Calculated properties

ordered W0.25Mo0.75S1.5Se0.5 (Pm, monoclinic), under uniaxial strain of +1% in the [010] direction | r2SCAN+D3(BJ) | lattice parameter a: 5.528 Å | lattice parameter b: 3.235 Å | c: 12.52 Å | density ρ: 6.096 g/cm^3 | average nearest-neighbor distance ⟨dNN⟩: 2.418 Å | smallest first-neighbour distance of selenium: 2.521 Å
marcasite-type OsP2 (Pnnm), +0.8% uniaxial strain along [010] | CHGNet 0.3.0+D3(BJ) (machine-learned potential) | energy relative to the unstrained structure: 0.214 meV atom⁻¹ | σ_uniaxial (tensile > 0): 0.623 GPa
HfPbGeSiO8 (P2, monoclinic) | GGA-PBEsol | ⟨d⟩ from the Hf site to its 6 NNs: 2.061 Å
InGaSSe (R3m), +1.6% biaxial strain in the (0001) plane | PBE+D3 | V/N: 26.5 A^3/atom
AgInAsCl (P3m1, trigonal), (0001) biaxial strain, ε = -1% | r²SCAN | lowest q = 0 optical phonon frequency ν_opt (minus sign if imaginary): 24.32 cm-1
Pd5Cu2 (C2/m), +3.6% shear strain between [100] and [010] | GGA-PBE | density of states within about 0.2 eV of the Fermi energy: 1.249 states/eV per atom | energy relative to the unstrained structure: 4.544 meV atom⁻¹ | shear stress: 2.806 GPa
ordered ZnSe0.5Te0.5 (P3m1, trigonal) | vdW-DF-C09 | elastic constant C13: 42.82 GPa | elastic constant C33: 118.7 GPa | elastic constant C44: 20.16 GPa | νH: 0.341 | longitudinal sound velocity vl (polycrystalline): 4.148 km s⁻¹ | polycrystalline transverse sound velocity: 2.036 km s⁻¹
ordered InAs0.5Sb0.5 (P-4m2, tetragonal), same cell size and shape as In2PSb | LDA | lowest q = 0 optical phonon frequency ν_opt (minus sign if imaginary): 36.79 cm-1
CrB-type calcium monosilicide (Cmcm, orthorhombic), under 2 GPa | LDA (remark: doubtful) | Fermi-surface average of vF: 3.382 10⁵ m/s
Na3TlNi4F12 (Amm2, orthorhombic) | PBE+U | theoretical Eg sampled on the k-grid (possibly larger than the full-zone gap, set to 0 when less than 0.1 eV): 3.95 eV
CsSr2AsCl2 (P-6m2, hexagonal) | GGA-PBE | conduction-band effective mass: 0.29 mₑ
HgPtSb (P4/nmm, tetragonal), under 1.5 GPa | MACE-MPA-0 (machine-learned potential) | V/N: 21.0 A^3/atom
ordered Ge0.8Sn0.2Se (R-3m, rhombohedral) | GGA-PBEsol | formation energy per atom: -0.32 eV/atom
SrSi2 (P-3m1) | rSCAN | density of states within about 0.2 eV of the Fermi energy: 0.173 states/eV per atom | Fermi-surface average of vF: 6.352 10⁵ m/s
GdNiSi (P2_1/c, monoclinic) | PBE+U | total magnetic moment per atom: 2.38 μ_B/atom
Hf2WVO8 (Cmmm), +2% biaxial strain in the (100) plane | LDA | theoretical band gap: 0.00 eV
HfTaNbC3 (I4mm, tetragonal) | rVV10 | density of states within about 0.2 eV of the Fermi energy: 0.313 states/eV per atom
In2GaAs3 (I-4m2) | PET-MAD-S 1.6 (machine-learned potential) | V/N: 26.5 A^3/atom
GaAlAsSb (P3m1) | GGA-PBE | lowest q = 0 optical phonon frequency ν_opt (minus sign if imaginary): 50.04 cm-1
MnPtNi6 (P4/mmm, tetragonal), under uniaxial strain of -1% in the [110] direction | GGA-PBEsol | total magnetic moment per atom: 0.82 μ_B/atom
ordered Ba0.5Sr0.5TiO3 (Fm-3m, cubic), (001) biaxial strain, ε = -1.5% | rigid-ion Morse (force field) | energy relative to the unstrained structure: 4.229 meV atom⁻¹ | average in-plane normal stress (+ tensile, − compressive): -3.710 GPa
cubic perovskite cesium lead bromide, strained +3% in shear between [110] and [001] | GGA-PBEsol | harmonic average of the effective mass of holes over crystal directions: 0.137 mₑ | energy relative to the unstrained structure: 0.445 meV atom⁻¹ | shear stress: 0.118 GPa [experiment: unstrained CsPbBr3 (Pnma): hole mass = 0.24 m_e (single crystal, angle-resolved photoelectron spectroscopy)]
ordered Cs0.5Li0.5Te (P6_3/mmc, hexagonal) | HSE | theoretical lowest direct bandgap: 0.779 eV
δ-molybdenum mononitride (P6_3mc, hexagonal), (0001) biaxial strain, ε = +1% | GGA-PBEsol | lattice parameter a: 5.737 Å | c: 5.582 Å | density ρ: 9.182 g/cm^3 | average nearest-neighbor distance ⟨dNN⟩: 2.134 Å | smallest first-neighbour distance of molybdenum: 2.121 Å | first-shell Mo bond distance (max.): 2.208 Å [experiment: unstrained MoN (hexagonal): density = 9.2 g/cm³ (298 K); unstrained MoN (hexagonal, P63mc): a = 5.725, c = 5.608 Å (superstructure cell with doubled axes)]